Calculated properties

According to PBEsol, PdCu2Ga in P4/mmm has a DOS near EF (about ±0.2 eV) of 0.438 states/eV per atom, a mean magnitude of the group velocity on the Fermi surface of 6.263 10⁵ m/s, a polycrystalline shear modulus in the Voigt-Reuss-Hill approximation of 52.02 GPa, an E_VRH of 141.3 GPa, a stiffness matrix element C11 of 206.9 GPa and a stiffness matrix element C12 of 156.7 GPa. According to vdW-DF2, MgGa2Se3Te in P1 has a mh* (harmonic average over directions) of 0.315 m0. According to MACE-MPA-0 (machine-learned potential), MgZr3As in Pm-3m has a formation energy of 0.0 eV atom⁻¹. At the r2SCAN level, W2GaP in P4mm (on the lattice of W2SiP) shows a mean NN distance of 2.549 Å and an average Ga-site bond length (9 nearest neighbors) of 2.631 Å. According to LDA, BaPdTe2O6 in C2/c has a computed band gap Eg of 1.6 eV. At the PBEsol level, Mg3ZnO4 in P3m1 (-0.75% biaxial strain in the (0001) plane) shows an E_strained − E_unstrained of 1.110 meV atom⁻¹ and a direction-averaged in-plane stress σip (positive for tension) of -1.815 GPa. According to optB88-vdW, 3R-NbS2 in R3m (remark: without LO-TO splitting) has a maximum zone-center phonon frequency (no LO-TO splitting) of 376 cm-1. Experimentally, it has a highest zone-centre phonon of 450 cm⁻¹ (3-layer polytype, Raman spectroscopy). At the PBEsol level, Ga4Se3S5 in P1 shows an electron band mass of 0.24 m0.